Calculated properties

When Na2Cu2ZrTe4 (C2/m) is calculated with r2SCAN+D3(BJ)-ATM, the theoretical band gap is 0.0 eV. When EuGe2-type barium disilicide (-2.4% uniaxial strain along [11-20]) is calculated with r2SCAN+SOC, the volume is 25 Å³ per atom. Measurements on unstrained BaSi2 (P-3m1) find a volume of 25.20 Å³/atom (diffraction). We ran r2SCAN on tetragonal Ge1 La1 Ru1 (P4/nmm, no. 129) and found that its resistivity at 300 K is 72 μΩ cm. We ran r2SCAN on cubic O4 Zn2 Zr1 (Fd-3m, no. 227) and found that its lowest optical phonon at the zone centre (negative if imaginary) is 113.5 cm⁻¹, its mean lattice thermal conductivity at 300 K is 7.455 W/(m K) and its mean lattice thermal conductivity at 300 K with a single isotope of each element is 7.519 W/(m K). We ran HSE06 on monoclinic Li2 O4 Rb2 Th1 (C2/m, no. 12) and found that its theoretical band gap is 5.1 eV. We ran PBEsol on In2Ni2Te (P-6m2) and found that its lowest optical phonon at the zone centre (negative if imaginary) is 53.35 cm⁻¹. We ran HSE06 on K2AgIrCl6 (P-3m1) (+1% uniaxial strain along [1-100]) and found that its theoretical smallest direct gap is 3.593 eV, its energy relative to the unstrained cell is 0.157 meV/atom and its uniaxial stress, positive in tension is 0.168 GPa. When tetragonal C1 Ga4 O4 (I-4, no. 82) is calculated with r2SCAN, the lattice constant a is 7.071 Å, the lattice constant c is 4.647 Å, the density is 5.073 g/cm³, the mean distance to the nearest neighbour is 1.883 Å, the shortest distance from O to its first shell of neighbours is 1.878 Å and the longest distance from O to its first shell of neighbours is 1.920 Å. When trigonal Cd1 O6 Si1 Te1 (P312, no. 149) is calculated with BEEF-vdW, the volume is 12 Å³ per atom. We ran HSE06 on La2RhNi2 (Immm) and found that its density of states within about 0.2 eV of the Fermi level is 0.478 states/eV per atom. We ran HSE06 on MgZrCu4 (F-43m) and found that its lowest optical phonon at the zone centre (negative if imaginary) is 106.5 cm⁻¹. We ran r2SCAN on tetragonal Be2 Hg1 S4 Zn1 (P-42m, no. 111) (-1% biaxial strain in the (001) plane) and found that its volume is 18 Å³ per atom. When tetragonal Co3 Rh1 Zn4 (P4/mmm, no. 123) is calculated with PBEsol, the density is 9.455 g/cm³, the mean distance to the nearest neighbour is 2.475 Å, the lattice constant a is 4.057 Å, the lattice constant c is 5.775 Å and the mean distance from the Co site to its 8 nearest neighbours is 2.480 Å. When triclinic Ba2 Ga2 Nb1 O10 Ta1 (P-1, no. 2) is calculated with PBEsol, the lowest optical phonon at the zone centre (negative if imaginary) is 56.16 cm⁻¹, the mean electronic relative permittivity is 4.527 and the long-wavelength refractive index (mean over directions) is 2.128. We ran PBEsol on Ti2Cu (P21/m) and found that its density of states within about 0.2 eV of the Fermi level is 1.097 states/eV per atom, its shear modulus (Hill average) is 35.96 GPa, its Young's modulus (Hill average) is 98.87 GPa, its Poisson's ratio (Hill average) is 0.375, its longitudinal speed of sound in a polycrystal is 5.463 km/s and its transverse speed of sound in a polycrystal is 2.445 km/s. When orthorhombic Pt2 Ta1 (Immm, no. 71) (at 6 GPa) is calculated with MACE-MPA-0 (machine-learned potential), the lowest optical phonon at the zone centre (negative if imaginary) is 95.98 cm⁻¹.